In2AlGaAs2Sb2 in Pm, (001)-plane biaxial strain: -1.5% by QSGW -> calculated smallest direct gap 0.692 eV
orthorhombic Ag3Sn, -0.75% uniaxial deformation along [010] by r2SCAN -> cell volume per atom 18.8 Å³ per atom; vs observed: unstrained Ag3Sn (Pmmn): volume = 18.49 Å³/atom (diffraction)
La2Pd3 intermetallic in Immm by PBEsol -> density of states N(E) averaged over approximately EF ± 0.2 eV 0.719 states/eV per atom, polycrystalline shear modulus in the Voigt-Reuss-Hill approximation 16.79 GPa, VRH Young's modulus 47.62 GPa, polycrystalline Poisson's ratio ν (Hill average) 0.418, longitudinal wave speed cL in a polycrystal 3.609 km/s, polycrystalline shear wave velocity 1.356 km/s
Mg2SeTe in I-42d, (100)-plane biaxial strain: +0.75% by GW (G0W0@r²SCAN) -> calculated smallest direct gap 3.951 eV